Simulation summary

Formula; Symmetry; Case; Method; Remark; Result; experimental value
Cr5Te8; P-3m1, No. 164; -; LAK; -; "density of states within about 0.4 eV of the Fermi energy 0.311 states/eV per atom; spin polarization near the Fermi level 59.28 %; maximum site-projected spin moment 3.365 μB"; -
YFe3; R-3m, No. 166; -; r2SCAN+rVV10; -; "density of states within about 0.4 eV of the Fermi energy 0.743 states/eV per atom; spin polarization near the Fermi level -57.68 %; maximum site-projected spin moment 2.607 μB"; ordered moment = 1.77 μB (polycrystal, for Fe, 2 K, mean over Fe sites)
HfWV2S8; P2/m, No. 10; -; DFT (PBE); -; density of states within about 0.4 eV of the Fermi energy 0.652 states/eV per atom; -
Nb8CN7; C2/m, No. 12; +1% uniaxial strain parallel to [100]; DFT (PBEsol); -; "density of states within about 0.4 eV of the Fermi energy 0.273 states/eV per atom; strain energy Es 1.527 meV per atom; axial stress under uniaxial loading (tensile positive) 5.016 GPa"; -
RuCo3NiSi10; Cm, No. 8; under an applied pressure of 12 GPa; DFT (PBEsol); -; density of states within about 0.4 eV of the Fermi energy 0.321 states/eV per atom; -
Hf4Se5Te3; Cm, No. 8; Cm atomic arrangement with 33% mixed pairs; PBE+D3(BJ); -; density of states within about 0.4 eV of the Fermi energy 0.201 states/eV per atom; -
Ti4S5Se3; P3m1; P3m1 order with 15% unlike pairs; PBE+D3(BJ); -; "density of states within about 0.4 eV of the Fermi energy 0.402 states/eV per atom; energy measured from that of the P3m1 ordering with an unlike-pair fraction of 25% -7.992 meV per atom"; -
Ba3SrCo4O12; Pm, No. 6; nonmagnetic calculation; AM05+U; doubtful; density of states within about 0.4 eV of the Fermi energy 0.696 states/eV per atom; -